{"formula": "NbPtSi", "sg": "Pnma, orthorhombic", "xc": "DFT (r2SCAN)", "V/N [A^3/atom]": 15, "measured": "volume 15.00 Å³/atom (diffraction)"}
{"formula": "post-perovskite calcium stannate", "xc": "DFT (r2SCAN)", "V/N [A^3/atom]": 12, "measured": "CaSnO3 (Pm-3m): volume 10.97 Å³/atom (diffraction)"}
{"formula": "Pb2HfZrO6", "sg": "Amm2", "case": "2 + 2 superlattice", "xc": "DFT-PBEsol", "V/N [A^3/atom]": 14}
{"formula": "LiPdAu", "sg": "Imma", "case": "1 + 1 superlattice", "xc": "PET-MAD-S 1.6 (machine-learned potential)", "V/N [A^3/atom]": 18}
{"formula": "V2Cr2GaSnC2", "sg": "P-3m1, trigonal", "case": "2:2 superlattice", "xc": "DFT (r2SCAN)", "remark": "doubtful", "V/N [A^3/atom]": 13}
{"formula": "Rb2Cd2SbBi", "sg": "P4mm, tetragonal", "xc": "PET-OMat-S (machine-learned potential)", "V/N [A^3/atom]": 37}
{"formula": "TiTaCo", "sg": "Fmmm, orthorhombic", "xc": "EAM (force field)", "V/N [A^3/atom]": 16}
{"formula": "CsNiS2", "sg": "R-3m, rhombohedral", "xc": "PET-OMat-S (machine-learned potential)", "V/N [A^3/atom]": 22}
{"formula": "tin disulfide (SnS2)", "sg": "I-42d, tetragonal", "xc": "WC", "V/N [A^3/atom]": 27}
{"formula": "L12 TiPd3", "sg": "Pm-3m", "xc": "EAM (force field)", "V/N [A^3/atom]": 16, "measured": "volume 13.94 Å³/atom (diffraction)"}
{"formula": "SrLiSbTe3", "sg": "P21/m, monoclinic", "xc": "hybrid DFT (HSE06)", "V/N [A^3/atom]": 32}
{"formula": "Rb2K2AgAuP2", "sg": "C2, monoclinic", "case": "1:1 superlattice", "xc": "PET-OMat-S (machine-learned potential)", "V/N [A^3/atom]": 31}
{"formula": "SrZn2Bi2", "sg": "I4/mmm, tetragonal", "xc": "DFT (r2SCAN)", "V/N [A^3/atom]": 27}
{"formula": "Ag2CuNiIn4", "sg": "P-6m2, hexagonal", "case": "1:1 superlattice", "xc": "SOGGA", "V/N [A^3/atom]": 18}
{"formula": "MnCr", "sg": "Pm-3m", "case": "1 + 1 superlattice", "xc": "BEEF-vdW", "V/N [A^3/atom]": 11}
{"formula": "Pb2SeS", "sg": "P4/mmm", "case": "1 + 1 superlattice", "xc": "DFT (LDA)", "V/N [A^3/atom]": 26}